Computed values

With DFT-r2SCAN, we obtain for ScYAlN3 (P3m1) a hole eff. mass (directional harmonic avg.) of 2.054 mₑ, a Voigt–Reuss–Hill shear modulus of 22.77 GPa, a Young's modulus E in the Hill approximation of 64.88 GPa, a stiffness matrix element C11 of 214.7 GPa and a stiffness matrix element C12 of 101.2 GPa.
With RPBE, we obtain for tetragonal Sr₂HfRuO₆ (I4/m) (biaxial ε_∥ = -2%, (100) plane) a volume per atom of 13.2 A^3/atom.
With DFT (LDA), we obtain for GaAlO3 (R32) (remark: doubtful) a hole eff. mass (directional harmonic avg.) of 1.488 mₑ.
Calculations on monoclinic SnZnSeTe (Pm) with DFT (LDA) yield a softest optical mode frequency at q = 0 (negative if unstable) of 42.13 1/cm.
Calculations on γ''-FeN (biaxial ε_∥ = -1.2%, (001) plane) with DFT-PBEsol yield a density of states within about 0.2 eV of the Fermi energy of 0.648 states/eV per atom, an average v_F of 3.659 10⁵ m/s, an elastic strain energy of 1.672 meV/atom and an average in-plane stress (tensile positive) of -2.516 GPa.
With PET-MAD-S 1.6 (machine-learned potential), we obtain for tetragonal InSr₂VO₆ (P4/mmm) a softest optical mode frequency at q = 0 (negative if unstable) of -426.5 1/cm.
Calculations on hexagonal ordered Ta₀.₅Nb₀.₅N (P6̄m2) with PET-MAD-S 1.6 (machine-learned potential) yield a stiffness matrix element C44 of 212.0 GPa.
With DFT-PBE, we obtain for tetragonal Sr₂HfMnO₆ (P4/mmm) (remark: not the ground state) a volume per atom of 12.9 A^3/atom.
Calculations on ilmenite-type MnSnO3 (R-3) with SevenNet-0 (machine-learned potential) yield a volume per atom of 12.6 A^3/atom. Experimentally, MnSnO3 (R-3) has a volume of 12.02 Å³/atom (diffraction).
Calculations on rock salt TiN (Fm3̄m) with RPBE yield an E_form of -1.76 eV atom⁻¹. Measurements on it find a formation enthalpy of -334 kJ/mol.
With DFT-PBE, we obtain for monoclinic Hf₂Zr₅N₇ (C2/m) (ordering with C2/m symmetry, 38% of pairs unlike) a volume per atom of 12.1 A^3/atom.
Calculations on PbHfO3 (P4mm) with DFT-r2SCAN yield a volume per atom of 14.3 A^3/atom. Measurements on PbHfO3 (Pbam) find a volume of 14.12 Å³/atom (diffraction).